Computed values

Crystal & Space group & Method & Volume [Å3/atom] & lab value \\
\hline
Al$_{2}$NiTa & #119 & GGA-PBE & 14.8 & - \\
SnTi$_{3}$O$_{8}$ & #148 & MACE-MPA-0 (machine-learned potential) & 10.2 & - \\
InAlSc$_{4}$N$_{6}$ & #65 & GGA-PBE & 11.3 & - \\
E-phase NiTiSi & - & PET-OMat-S (machine-learned potential) & 13.2 & volume 13.19 Å³/atom (diffraction) \\
cubic perovskite MgKF$_{3}$ & - & GGA-PBEsol & 12.6 & volume 12.67 Å³/atom (diffraction) \\
Au$_{2}$O$_{3}$ & #43 & SevenNet-0 (machine-learned potential) & 14.2 & volume 12.95 Å³/atom (diffraction) \\
BiGaFeMn & #31 & GGA-PBEsol & 16.4 & - \\
NiIr$_{5}$Mg$_{2}$B$_{2}$ & #127 & GGA-PBEsol & 12.5 & - \\
InRh$_{2}$LaSb & #107 & PET-OMat-S (machine-learned potential) & 22.5 & - \\
CuNa$_{3}$I$_{4}$ & #215 & PET-MAD-S 1.6 (machine-learned potential) & 38.7 & - \\
LaSe & #71 & PET-OMAD-S (machine-learned potential) & 27.3 & LaSe (Fm-3m): volume 27.82 Å³/atom (diffraction) \\
tetragonal GeO$_{2}$ & - & MACE-MPA-0 (machine-learned potential) & 9.7 & volume 9.22 Å³/atom (diffraction) \\
InBiSb6Te12 & Pm & PET-OMat-S+D3(BJ) (machine-learned potential) & 31.8 & - \\
Ni$_{3}$Hf & #166 & r²SCAN+rVV10 & 12.4 & - \\
Hg$_{2}$AsI & #160 & LDA & 31.7 & - \\
HfNI & #166 & PBE+D3(BJ) & 20.3 & - \\